First-principles data

DFT-PBEsol predicts that cubic TiC has a bulk elastic modulus of 269 GPa. Experimentally, it has a bulk modulus of 242 GPa (rock-salt). MS2 gives B2 MgPd ((001) biaxial strain, ε = -1%) a calculated electronic band gap of 0.00 eV. DFT-PBEsol gives intermetallic Pt$_2$Al$_3$ [P$\bar{3}$m1, trigonal] a DOS within ~0.2 eV of E$_F$ of 0.173 states/eV per atom, an intraband plasma frequency ω$_p$ (isotropic average) of 5.451 eV, an in-plane Drude plasma frequency of 5.941 eV, an unscreened plasma frequency along c of 4.307 eV, a direction-averaged ρλ of 16.97 10⁻¹⁶ Ω m² and a ρλ perpendicular to the c-axis of 14.28 10⁻¹⁶ Ω m². DFT (r2SCAN) predicts that B11 TiAg [P4/nmm] (+3% biaxial strain in the (001) plane) has a DOS within ~0.2 eV of E$_F$ of 0.409 states/eV per atom, an intraband plasma frequency ω$_p$ (isotropic average) of 4.029 eV, an in-plane Drude plasma frequency of 4.554 eV, an unscreened plasma frequency along c of 2.688 eV, a direction-averaged ρλ of 21.55 10⁻¹⁶ Ω m² and a ρλ perpendicular to the c-axis of 17.38 10⁻¹⁶ Ω m². DFT-PBE gives ordered Mg$_{0.5}$Zn$_{0.5}$O [P$\bar{4}$m2, tetragonal] ((100) biaxial strain, ε = -2%) a cell volume per atom of 12.2 Å³ per atom. GW (G₀W₀@LDA) predicts that BeZn2S2Se [P3m1] has a calculated minimum vertical band gap of 2.902 eV. PET-MAD-S 1.6 (machine-learned potential) gives α-Mg a G$_{VRH}$ of 20.60 GPa, a VRH Young's modulus of 52.27 GPa, a C$_{11}$ of 65.79 GPa, a C$_{12}$ of 30.69 GPa, a C$_{13}$ of 18.29 GPa and a C$_{33}$ of 73.11 GPa. Experimentally, Mg (P63/mmc) has a shear modulus of 17.4 GPa (300 K), a Young's modulus of 45 GPa (soft), a C11 of 59.5 GPa (hexagonal, single crystal, 298 K), a C12 of 25.7 GPa (single crystal), a C13 of 21.4 GPa (single crystal, 298 K, adiabatic, ultrasonic pulse) and a C33 of 62 GPa (hexagonal, single crystal). DFT-PBEsol gives antifluorite Li$_2$O ((111) biaxial strain, ε = +1.2%) a cell volume per atom of 8.2 Å³ per atom. Experiment gives unstrained Li2O (Fm-3m) a volume of 8.18 Å³/atom (diffraction). GW (G₀W₀@PBE) predicts that InAl$_2$Sb$_3$ (indium aluminum antimonide) [P3m1, trigonal] has a calculated minimum vertical band gap of 1.272 eV. DFT-PBEsol gives β-cristobalite SiO$_2$ [I$\bar{4}$2d, tetragonal] ((001) biaxial strain, ε = +1%) an electron effective mass m* of 0.56 m_0. When SiO2 (amorphous) is measured, the electron mass is 0.5 m_e (film, tunnelling effective mass, thermally grown thin oxide, Fowler-Nordheim tunnelling). revPBE predicts that B1 CaS has a hole effective mass m$_h$* harmonically averaged over directions of 0.530 m_0. PET-OMat-S (machine-learned potential) gives SrGaSnH (strontium gallium tin hydride) [P3m1, trigonal] (under uniaxial strain of +3% in the [0001] direction) a cell volume per atom of 22.9 Å³ per atom. As measured, unstrained SrGaSnH (P3m1) has a volume of 22.59 Å³/atom (diffraction). DFT (r2SCAN) predicts that WSi (tungsten silicide) [P$\bar{6}$m2, hexagonal] has a DOS within ~0.2 eV of E$_F$ of 0.308 states/eV per atom and a mean Fermi velocity ⟨v$_F$⟩ of 5.059 10⁵ m/s. DFT (r2SCAN) gives antifluorite K$_2$Te (under uniaxial strain of -1% in the [001] direction) (remark: doubtful) a hole effective mass m$_h$* harmonically averaged over directions of 2.609 m_0. DFT-PBEsol gives intermetallic AuAg$_2$In [P$\bar{3}$m1, trigonal] (remark: doubtful) a DOS within ~0.2 eV of E$_F$ of 0.348 states/eV per atom and a mean Fermi velocity ⟨v$_F$⟩ of 8.855 10⁵ m/s. DFT (r2SCAN) predicts that rock salt ScSe [Fm$\bar{3}$m, cubic] (under uniaxial strain of +0.75% in the [110] direction) has a DOS within ~0.2 eV of E$_F$ of 0.604 states/eV per atom, a mean Fermi velocity ⟨v$_F$⟩ of 6.593 10⁵ m/s, an intraband plasma frequency ω$_p$ (isotropic average) of 5.971 eV, a direction-averaged ρλ of 9.677 10⁻¹⁶ Ω m², an elastic strain energy of 0.356 meV per atom and a tension-positive uniaxial stress of 0.692 GPa. DFT-PBEsol gives AlB$_2$N$_2$P [I$\bar{4}$m2, tetragonal] (remark: doubtful) a static dielectric constant ε$_0$ of 11.3. DFT-PBEsol predicts that MoGeSi [I4mm, tetragonal] has a bulk elastic modulus of 198 GPa. PET-OMat-S (machine-learned potential) gives CdZn$_2$SSe$_2$ [I$\bar{4}$m2, tetragonal] a G$_{VRH}$ of 23.74 GPa, a VRH Young's modulus of 62.18 GPa, a C$_{11}$ of 91.54 GPa, a C$_{12}$ of 25.11 GPa, a C$_{13}$ of 44.78 GPa and a C$_{33}$ of 77.58 GPa. DFT-PBEsol predicts that Au [Fm$\bar{3}$m, cubic] has an intrinsic resistivity at 300 K of 2.4 uOhm cm. Experimentally, it has a resistivity of 2.35 μΩ cm (DC). DFT-PBEsol gives In$_2$GaN$_3$ (indium gallium nitride) [Immm, orthorhombic] (in the Sc$_2$GaN$_3$ lattice) an average distance from each atom to its closest neighbor of 2.140 Å and a mean In-site bond distance (CN = 6) of 2.231 Å. DFT-PBEsol gives intermetallic TaWNb$_2$ [Fm$\bar{3}$m, cubic] (in the TaWMo$_2$ lattice) a DOS within ~0.2 eV of E$_F$ of 0.922 states/eV per atom, a mean Fermi velocity ⟨v$_F$⟩ of 6.835 10⁵ m/s, an intraband plasma frequency ω$_p$ (isotropic average) of 9.321 eV and a direction-averaged ρλ of 4.634 10⁻¹⁶ Ω m². DFT (r2SCAN) gives TiNb$_2$B$_6$ (titanium niobium boride) [R$\bar{3}$m, rhombohedral] (remark: doubtful: it includes the strain energy of another functional's geometry) a formation energy per atom of -0.85 eV/atom. DFT-PBEsol gives intermetallic TiTaMoAl$_5$ [P4/mmm, tetragonal] a formation energy per atom of -0.26 eV/atom. MACE-MPA-0 (machine-learned potential) predicts that NaS4I [I41/amd] has a lowest optical phonon frequency at Γ (imaginary shown as negative) of -146.8 cm^-1. DFT-PBEsol gives hcp Zn [P63/mmc] (-1.2% biaxial strain in the (0001) plane) a lattice strain perpendicular to the (0001) planes of 0.650 %. DFT (r2SCAN) predicts that intermetallic Ti$_2$IrAl [P4/mmm, tetragonal] (remark: without LO-TO splitting) has a maximum zone-center phonon frequency (no LO-TO splitting) of 330 cm^-1. LDA (VWN) gives BN [P$\bar{6}$m2, hexagonal] (remark: doubtful) a hole effective mass m$_h$* harmonically averaged over directions of 0.890 m_0. DFT-PBEsol predicts that intermetallic ScRh$_3$ [Pm$\bar{3}$m, cubic] has a Poisson's ratio (Voigt–Reuss–Hill average) of 0.308, a longitudinal wave speed c$_L$ in a polycrystal of 5.778 km/s, a polycrystalline transverse sound velocity of 3.042 km/s and an elastic Debye temperature θ$_D$ of 415.1 K. DFT (r2SCAN) gives B2 MgLa [Pm$\bar{3}$m, cubic] (uniaxial [001] strain of +2%, laterally clamped) a ρλ perpendicular to the c-axis of 16.53 10⁻¹⁶ Ω m², a ρ$_{0λ}$ along c of 15.42 10⁻¹⁶ Ω m², an elastic strain energy of 1.682 meV per atom and a tension-positive uniaxial stress of 0.894 GPa. DFT-PBEsol gives VGeSi [I4mm, tetragonal] a C$_{13}$ of 85.40 GPa, a C$_{33}$ of 345.4 GPa, a C$_{44}$ of 178.2 GPa, an intraband plasma frequency ω$_p$ (isotropic average) of 4.658 eV, an in-plane Drude plasma frequency of 4.941 eV and an unscreened plasma frequency along c of 4.035 eV. SevenNet-0 (machine-learned potential) predicts that Si$_3$HfCN$_3$ [P4mm, tetragonal] has a formation energy per atom of -0.40 eV/atom.